First-principles data

L11 PtCu (space group R-3m), uniaxially strained by +1% along [0001] by DFT (PBE) -> a-axis lattice constant 2.734 angstrom, unit-cell parameter c 13.09 angstrom, mass per unit volume 15.21 g/cm³, mean nearest-neighbour (NN) spacing 2.692 angstrom, shortest Cu–X distance (X in the first shell) 2.692 angstrom, longest Cu–X distance (X = first-shell neighbor) 2.734 angstrom; vs lab value: unstrained PtCu (hongshiite, R-3m): density = 15.63 g/cm³; unstrained PtCu (L1_1 (rhombohedral, ordered), R-3m): a = 2.7, c = 12.9 Å
hexagonal diamond Si (space group P63/mmc) by LAK -> softest optical mode frequency at q = 0 (negative if unstable) 134.5 cm^-1
Mg3RuC4 (space group Immm) by MACE-MPA-0 (machine-learned potential) -> heat of formation 0.20 eV per atom
Pt2CoNi2Al5 (space group C2/m), uniaxial ε_[010] = +1.6%, ε⊥ = 0 by WC -> DOS within ~0.2 eV of EF 0.429 states/eV per atom
ScInAl2O6 (space group R3), -2% biaxial strain in the (0001) plane by PET-OMAD-S (machine-learned potential) -> total energy per atom referenced to zero strain 11.78 meV per atom, mean in-plane stress σ∥ (positive = tensile) -9.693 GPa
O3-NaScO2, +4.5% equibiaxial strain in (0001) by DFT (PBEsol) -> mean atomic volume 12.4 Å3/atom; vs lab value: unstrained NaScO2 (R-3m): volume = 11.77 Å³/atom (diffraction)
Cu5Pt3Ni2 (space group P2/m) by DFT (LDA) -> mean atomic volume 12.1 Å3/atom
Au2AgInSn4 (space group P2/m) by PET-OMat-S (machine-learned potential) (remark: without LO-TO splitting) -> highest phonon wavenumber at q = 0 (without LO–TO splitting) 159 cm^-1
FeCoPtPd (space group Pmmm) by DFT (PBEsol) -> DOS within ~0.2 eV of EF 0.766 states/eV per atom, avg. Fermi velocity vF 3.736 10⁵ m/s, spin polarization around the Fermi energy -49.41 %, highest spin moment of any atom 2.984 μ_B
LiIn (space group P4/mmm) by revPBE -> softest optical mode frequency at q = 0 (negative if unstable) 296.7 cm^-1
MgSn (space group R-3m) by DFT (r2SCAN) -> DOS within ~0.2 eV of EF 0.269 states/eV per atom, avg. Fermi velocity vF 13.70 10⁵ m/s
Al7PAs5Sb (space group R3m) by PET-OMAD-S (machine-learned potential) -> Voigt–Reuss–Hill shear modulus 34.47 GPa, VRH Young's modulus 88.09 GPa, Hill-averaged Poisson ratio 0.278, empirical Vickers hardness estimate 5.204 GPa, polycrystalline P-wave velocity 5.546 km/s, polycrystalline transverse sound velocity 3.076 km/s